Simulation summary

According to HSEsol+SOC, tetragonal BaAuAlGe2 (I4mm) has a volume of 21.9 Å³/atom.
According to GGA-PBEsol, hexagonal Zr2TaB6 (P6/mmm) has a formation energy of -0.97 eV/atom.
According to HSE, YAu3Ge (P4mm) has a formation energy of -0.49 eV/atom.
According to optB88-vdW, trigonal In2ZrF6 (P-3m1) has a volume of 17.4 Å³/atom.
At the SevenNet-0 (machine-learned potential) level, VMoGe4 (Cmmm) shows a volume of 15.2 Å³/atom.
According to vdW-DF-cx, CaMg3C6 (Pm) (remark: doubtful: it includes the strain energy of another functional's geometry) has a formation energy of 0.17 eV/atom.
At the HSE level, tetragonal AgCd2AlTe4 (I-42m) (ε_biax = +3% in the (001) plane) shows a strain normal to the (001) plane of -4.005 %.
According to GGA-PBEsol, tetragonal SrCdBiF (P4/nmm) has a calculated smallest direct gap of 0.421 eV.
At the BEEF-vdW level, trigonal TiMoSSe3 (P3m1) shows a formation energy of -0.86 eV/atom.
At the r2SCAN+D3(BJ) level, trigonal zinc(II) sulfide (P3m1) (ε_biax = +1.6% in the (0001) plane) shows a calculated band gap of 2.60 eV. As measured, unstrained ZnS (phase not stated) has a band gap of 3.54 eV (300 K, direct).
At the r²SCAN level, orthorhombic AuPd (Pmmn) shows a phonon-limited resistivity at 300 K of 3.3 μΩ cm. Experimentally, AuPd (alloy, Fm-3m) has a resistivity of 23.53 μΩ cm (293 K, recommended value from a critical evaluation of measurements).
At the HISS level, trigonal MgCd5S2Te4 (P3m1) (under 6 GPa) shows a calculated smallest direct gap of 1.482 eV.
At the HSE level, trigonal BaCaCu2Zn2 (P-3m1) (in the unit cell of BaCaAg2Zn2) shows a lowest optical phonon at the zone centre (negative if imaginary) of 45.43 cm⁻¹.
At the HSE level, LaCo2PtAl2 (Cccm) shows a calculated band gap of 0.00 eV.
According to LDA, rhombohedral BeCd2ZnTe4 (R3m) has a calculated smallest direct gap of 0.778 eV.
According to SevenNet-l3i5 (machine-learned potential), LiZr3 (Pmmn) has a lowest optical phonon at the zone centre (negative if imaginary) of 42.47 cm⁻¹.
According to HSE, TaMn4Ru (F-43m) (+2% biaxial strain in the (111) plane) (remark: without LO-TO splitting) has a highest zone-center phonon frequency of 382 cm-1.
At the PBEsol+D3(BJ) level, cubic BaRaCaSeO6 (F-43m) (in the unit cell of BaRaCaTeO6) (remark: without LO-TO splitting) shows a highest zone-center phonon frequency of 648 cm-1.
At the PET-MAD-S 1.6 (machine-learned potential) level, BaSr3AsSbBr2 (Pm) shows a formation energy of -1.86 eV/atom.
According to MACE-MPA-0+D3(BJ) (machine-learned potential), SrOCl (C2/m) (on the lattice of CaOCl) has a lowest optical phonon at the zone centre (negative if imaginary) of 91.06 cm⁻¹.
At the GGA-PBEsol level, orthorhombic In3Al2NAs4 (Imm2) (in the unit cell of In3Al2NP4) shows a calculated band gap of 0.00 eV.
According to HSE, trigonal Pd2AuSbSn (P3m1) has a calculated band gap of 0.00 eV.
According to GGA-PBEsol, HgSc2Se2Te2 (C2) (+3% biaxial strain in the (001) plane) (remark: without LO-TO splitting) has a highest zone-center phonon frequency of 270 cm-1.
According to GGA-PBEsol, cubic tin(IV) sulfide (Fd-3m) (under uniaxial strain of -3.6% in the [001] direction) (remark: without LO-TO splitting) has a highest zone-center phonon frequency of 320 cm-1. In the lab, unstrained SnS2 (P-3m1) shows a highest zone-centre phonon of 339 cm⁻¹ (single crystal, room-temperature far-infrared reflectivity).